GGA-PBEsol run on Ti2PtAl3 in P63/mmc, (10-10) surface, 4.5 Å film finished: E_vac − E_F = 4.1 eV
MS-PBEl run on alpha-Mg2C3(001) surface, 9.3 Å film finished: ionization energy = 3.5 eV
DFT-LDA run on Y2Pd5SiGe in P4mm finished: mean atomic volume = 16 Å³/atom
GGA-PBEsol run on Co5FeMn in P2/m (remark: doubtful) finished: mean atomic volume = 10 Å³/atom
GGA-PBEsol run on GaNiPtSc in P-6m2 finished: lowest optical phonon frequency at Γ (imaginary shown as negative) = 70.26 cm-1
r²SCAN run on ZnSeF in C2, (100) surface, 17.0 Å film finished: CBM depth below vacuum = 4.7 eV
HSE run on VMnRbCl6(11-20) surface in P312, 12.6 Å film finished: CBM depth below vacuum = 4.9 eV
SCAN+rVV10 run on Pd3Sn in R-3m finished: mean atomic volume = 16 Å³/atom; vs measured: Pd3Sn (Pm-3m): volume 15.71 Å³/atom (diffraction)